Computed values

[rVV10] Mg₃Sn₂ZnO₆ [Pm]: calculated width of the largest electronic gap close to E_F = 1.899 eV, calculated energy separation between the highest filled and lowest empty states = 1.899 eV
[DFT-r2SCAN] rhombohedral BiAlO₃ [R3c], Zr_Al, 1/8 substitution: calculated width of the largest electronic gap close to E_F = 3.091 eV, calculated energy separation between the highest filled and lowest empty states = 0.000 eV
[HSE06+D3(BJ)] Pt2Se3Te, neutral Pt vacancy (next to 5 Se and 1 Te) in a sheet, 24-atom cell: calculated width of the largest electronic gap close to E_F = 0.203 eV, calculated energy separation between the highest filled and lowest empty states = 0.000 eV
[PBEsol0] Ba₄Bi₂O [P2₁/m]: calculated width of the largest electronic gap close to E_F = 1.618 eV, calculated energy separation between the highest filled and lowest empty states = 1.618 eV
[DFT-HSE06] Zn7S6Te [R3m], neutral Te-on-Zn antisite (site 7 of 7), 42-atom cell: calculated width of the largest electronic gap close to E_F = 1.169 eV, calculated energy separation between the highest filled and lowest empty states = 1.169 eV
[DFT (LDA)] MgSn2O3 [Pmmn], neutral Mg interstitial, 24-atom cell: calculated width of the largest electronic gap close to E_F = 0.629 eV, calculated energy separation between the highest filled and lowest empty states = 0.629 eV
[r2SCAN0] MgCd₃Zn₂O₆ [R3], Ca_Mg, 1/4 substitution: calculated width of the largest electronic gap close to E_F = 2.854 eV, calculated energy separation between the highest filled and lowest empty states = 2.854 eV
[DFT-HSE06] La3Ga5SnO14 [P321], Ge substituting for Ga (site 2 of 2), 1 in 10: calculated width of the largest electronic gap close to E_F = 4.801 eV, calculated energy separation between the highest filled and lowest empty states = 0.000 eV; vs lab value: undoped La3Ga5SnO14 (langasite family, P321): band gap 4.6 eV
[HSEsol] orthorhombic ZnSiN₂, Se_Si, 1/8 substitution: calculated width of the largest electronic gap close to E_F = 2.629 eV, calculated energy separation between the highest filled and lowest empty states = 2.629 eV
[r2SCAN0] BaNiO₃ [P6₃mc] (remark: doubtful): calculated width of the largest electronic gap close to E_F = 4.356 eV, calculated energy separation between the highest filled and lowest empty states = 4.356 eV
[DFT-r2SCAN] AgAlS₂ [P3m1], Pb_Ag, 1/9 substitution: calculated width of the largest electronic gap close to E_F = 1.652 eV, calculated energy separation between the highest filled and lowest empty states = 0.000 eV; vs lab value: undoped AgAlS2 (chalcopyrite, I-42d): band gap 3.13 eV
[BLYP] Mg2ZnO3 [P-3m1], Bi substituting for Zn, 1 in 4: calculated width of the largest electronic gap close to E_F = 2.399 eV, calculated energy separation between the highest filled and lowest empty states = 0.000 eV
[DFT-r2SCAN] RbYIn₂I₆ [R3]: calculated width of the largest electronic gap close to E_F = 2.713 eV, calculated energy separation between the highest filled and lowest empty states = 2.713 eV
[DD-r2SCANH] ZrO₂ [Pca2₁]: calculated width of the largest electronic gap close to E_F = 6.165 eV, calculated energy separation between the highest filled and lowest empty states = 6.165 eV; vs lab value: ZrO2 (phase not stated): band gap 5.6 eV
[DFT-HSE06] RbAlS₂ [Ama2], P_S (5-fold site), 1/16 substitution: calculated width of the largest electronic gap close to E_F = 2.023 eV, calculated energy separation between the highest filled and lowest empty states = 1.966 eV, net spin magnetisation per cell = 1 μ_B, largest atomic spin magnetic moment = 0.448 μ_B
[TM] BaSrGeO4 [P21/m], neutral Ba interstitial, 28-atom cell: calculated width of the largest electronic gap close to E_F = 2.638 eV, calculated energy separation between the highest filled and lowest empty states = 2.638 eV
[HSE12] K2PdO2 [Cmc21], Na substituting for K (18-fold site), 1 in 12: calculated width of the largest electronic gap close to E_F = 3.838 eV, calculated energy separation between the highest filled and lowest empty states = 3.838 eV
[DD-RSH-CAM] Sr₂AlNbO₆ [Fm-3m], Ta_Nb, 1/4 substitution: calculated width of the largest electronic gap close to E_F = 5.960 eV, calculated energy separation between the highest filled and lowest empty states = 5.960 eV
[DFT-PBEsol] MgCu2SiSe4 [Pmn21], In substituting for Si, 1 in 4: calculated width of the largest electronic gap close to E_F = 0.788 eV, calculated energy separation between the highest filled and lowest empty states = 0.000 eV
[DFT-HSE06] wakefieldite (YVO₄): calculated width of the largest electronic gap close to E_F = 4.565 eV, calculated energy separation between the highest filled and lowest empty states = 4.565 eV; vs lab value: optical gap 3.7 eV (powder, 295 K, inflection point of the photoluminescence excitation edge)
[DD-RSH-CAM] CoSb2-type IrN₂, Cl_N (site 2 of 2), 1/32 substitution: calculated width of the largest electronic gap close to E_F = 0.468 eV, calculated energy separation between the highest filled and lowest empty states = 0.468 eV
[DFT-r2SCAN] Cd5ZnSe4Te2 [Cm], neutral Cd vacancy (site 5 of 5), 36-atom cell: calculated width of the largest electronic gap close to E_F = 1.107 eV, calculated energy separation between the highest filled and lowest empty states = 0.000 eV
[DSH] Sc₃GaO₆ [R-3], Cd_Sc, 1/12 substitution: calculated width of the largest electronic gap close to E_F = 5.027 eV, calculated energy separation between the highest filled and lowest empty states = 1.865 eV, net spin magnetisation per cell = 1 μ_B, largest atomic spin magnetic moment = 0.548 μ_B
[DFT-HSE06] ZrMoSe₄, atomically thin sheet: calculated width of the largest electronic gap close to E_F = 0.846 eV, calculated energy separation between the highest filled and lowest empty states = 0.846 eV